Computed values

Crystal & Symmetry & System & Theory & Remark & Result & measured \\
\hline
KYS$_2$ & R-3m & $\mathrm{P_{S}}$, 1-in-26 replacement & r2SCAN & - & net spin moment of the cell 1 μB; largest spin moment on one atom 0.448 μB & - \\
Ta$_2$Si & Ibam & $\mathrm{Ga_{Si}}$, (100)-oriented, in-plane biaxial strain of -1%, 1 of 8 sites doped & r2SCAN & - & density of states within about 0.4 eV of the Fermi level 0.516 states/eV per atom & - \\
ordered InTe$_{0.5}$Se$_{0.5}$ & R3m & - & r2SCAN+rVV10 & doubtful: it includes the strain energy of another functional's geometry & formation energy -0.52 eV/atom & - \\
Hg$_2$ZnS$_2$Se & P3m1 & (11-20) slab, film thickness 4.2 Å & r2SCAN+D3(BJ)-ATM & doubtful: it includes the strain energy of another functional's geometry & surface energy 0.27 J/m2 & - \\
ordered W$_{0.5}$Mo$_{0.5}$Se$_2$ & Pmmn & 2D sheet, layer count 1 & PBE+D3(BJ) & - & cleavage energy 0.57 J/m2 & - \\
2H-MoTe2 & P63/mmc & neutral Te vacancy, under -2% of biaxial strain in the (0001) plane, 24-atom cell, Te-rich & PET-OMat-S (machine-learned potential) & doubtful: it includes the strain energy of another functional's geometry & formation energy 2.45 eV & - \\
CuPt-ordered In$_{0.5}$Ga$_{0.5}$Sb & - & (11-20) slab, film thickness 4.5 Å & PET-MAD-S 1.6 (machine-learned potential) & - & surface energy 0.41 J/m2 & - \\
Pb2SnCd2S5 & R3m & (11-20) surface, 8.0 Å film & PBEsol & - & surface energy 0.35 J/m2 & - \\
pyrite-type AuSb$_2$ & - & neutral $\mathrm{Au_{Sb}}$, 24-atom supercell & PBE & - & density of states within about 0.4 eV of the Fermi level 0.456 states/eV per atom & - \\
Ga$_3$AlSb$_2$As$_2$ & Pmm2 & neutral $\mathrm{Sb_{Al}}$ (next to 4 Sb), 32-atom cell, μ$_i$ = μ$_i$(pure element) & r2SCAN & doubtful & formation energy 2.44 eV & - \\
hexagonal MoP & - & (11-20) slab, film thickness 9.6 Å & rev-vdW-DF2 & - & density of states within about 0.2 eV of the Fermi level 0.905 states/eV per atom & - \\
In$_2$PN & P-4m2 & $\mathrm{Si_{P}}$, 1-in-8 replacement & PW91 & doubtful & net spin moment of the cell 0.207 μB; largest spin moment on one atom 0.057 μB & - \\
ordered Ta$_{0.6}$Nb$_{0.4}$C & C2/m & neutral $\mathrm{v_{Nb}}$, 30-atom supercell & PBEsol & - & density of states within about 0.4 eV of the Fermi level 0.274 states/eV per atom & - \\
TiO$_2$(B) & - & (001) slab, film thickness 12.7 Å & PBE & - & ionization potential 6.91 eV & TiO2 (P42/mnm): ionisation energy = 7.36 eV (single crystal, (001) face, photoelectron spectroscopy) \\
C15 ZrV$_2$ & - & $\mathrm{Ta_{Zr}}$, 1-in-8 replacement & PBEsol & - & density of states within about 0.4 eV of the Fermi level 1.708 states/eV per atom & - \\
Ta$_2$NbGe$_6$ & C222 & - & PET-MAD-S 1.6 (machine-learned potential) & - & formation energy -0.24 eV/atom & - \\
Pt2GeSi & Pmc21 & Sb substituting for Si, under +1% of biaxial strain in the (001) plane (on the ordered crystal's own axes), 12.5% Sb & PBEsol & - & density of states within about 0.4 eV of the Fermi level 0.290 states/eV per atom & - \\
TaNbN2 & Amm2 & - & HSE06 & - & computed band gap 0.00 eV & - \\
Na$_2$Zn$_2$S$_3$ & P2$_1$/c & (010) slab, film thickness 10.6 Å & PBE & - & electron affinity 2.58 eV & - \\
ordered Mg$_{0.2}$Zn$_{0.8}$O & R3m & neutral $\mathrm{v_{Zn}}$ (site 4 of 4), 30-atom supercell & LDA & doubtful: the moment doesn't fit the electron count, so bands are partly filled on this k-mesh & net spin moment of the cell 1.728 μB; largest spin moment on one atom 0.346 μB & - \\
NiSi & Pmmn & (100) surface, 10.4 Å film & PBE & - & computed band gap 0.00 eV & bulk NiSi (Pnma): band gap = 0 eV (a metal, no gap) \\
PbSiGe$_2$ & R3m & $\mathrm{Al_{Si}}$, 1-in-7 replacement & PBEsol & - & density of states within about 0.4 eV of the Fermi level 0.161 states/eV per atom & - \\
Sc$_2$Al & P6$_3$/mmc & (10-10) slab, film thickness 12.6 Å & r2SCAN & - & density of states within about 0.2 eV of the Fermi level 0.841 states/eV per atom & - \\
MoSeTe & P-3m1 & 2D sheet, 2L & HSE06@PBE & - & electron affinity 3.21 eV & - \\
rutile HfO2 & P42/mnm & (001) surface, 9.7 Å film & HSE06@PBE & - & computed band gap 5.50 eV & bulk HfO2 (phase not stated): band gap = 5.5 eV (approximate) \\
ZnCd$_3$Te$_2$Se$_2$ & Fmm2 & - & PBE & - & electron effective mass 0.05 m_e & - \\
Sr$_2$Cu$_6$P$_5$ & I4/mmm & (101) slab, film thickness 8.1 Å & PBE & - & work function 4.16 eV & - \\
BiSi$_2$NbO$_8$ & I-4m2 & (100) slab, film thickness 10.3 Å & PBE & - & electron affinity 4.77 eV & - \\
Cu$_3$Se$_2$ & Cm & neutral $\mathrm{v_{Cu}}$ (7-fold site), 30-atom supercell & PBEsol & doubtful & density of states within about 0.4 eV of the Fermi level 0.601 states/eV per atom & - \\
TiMo$_2$ & P2$_1$/m & (010) slab, film thickness 11.0 Å & PBE & - & density of states within about 0.2 eV of the Fermi level 1.004 states/eV per atom & - \\
P-Cu$_2$WS$_4$ & - & 2D sheet, 3L & PBE+D3(BJ) & - & ionization potential 5.68 eV & - \\
BaSr$_2$Cl$_6$ & P-6 & - & PBEsol & - & volume 25.6 Å³/atom & - \\